DFT results

Compound	Symmetry	Theory	Cell volume per atom [A^3/atom]	lab value
Cr3Si-type GeV3	-	optB88-vdW	13	volume 13.61 Å³/atom (diffraction)
LaAgSb2	P4/nmm	BLYP	29	-
hexagonal close-packed technetium	-	optB86b-vdW	14	volume 14.30 Å³/atom (diffraction)
monoclinic Ba(N3)2 (barium diazide)	P21/m, #11	r²SCANh	16	-
perovskite potassium trifluoronickelate	Pm-3m, #221	B3LYP	13	-
tetragonal Nd10OSe14	I41/acd, #142	vdW-DF3-opt2	25	volume 25.10 Å³/atom (293 K, diffraction)
orthorhombic BaBr2	Pnma	BLYP	39	volume 33.90 Å³/atom (diffraction)
tetragonal InNaTe2	I4/mcm, #140	rVV10	32	volume 31.53 Å³/atom (diffraction)
Heusler Rh2MnSn	Fm-3m	revPBE	16	volume 15.27 Å³/atom (diffraction)
monoclinic MoO7SeZn2	P21, #4	GGA-PBEsol	14	volume 13.87 Å³/atom (293 K, diffraction)
orthorhombic ZrI3 (zirconium(III) iodide)	Pmmn, #59	vdW-DF3-opt2	37	ZrI3 (P63/mcm): volume 37.78 Å³/atom (diffraction)
cubic GaS8V4	-	r²SCAN+D3	17	volume 17.34 Å³/atom (diffraction)
rhombohedral Ag5IO6 (pentasilver orthoperiodate)	R-3c, #167	PBE+D3	14	volume 13.63 Å³/atom (diffraction)
orthorhombic Ge3NaP3	Pmc21, #26	B3LYP	24	volume 22.51 Å³/atom (93 K, diffraction)
orthorhombic Cs2HgSe2	Pbam, #55	GGA-PBEsol	40	volume 39.83 Å³/atom (100 K, diffraction)
hexagonal Hf5Sn3	P63/mcm, #193	PBE+D3	21	volume 21.79 Å³/atom (diffraction)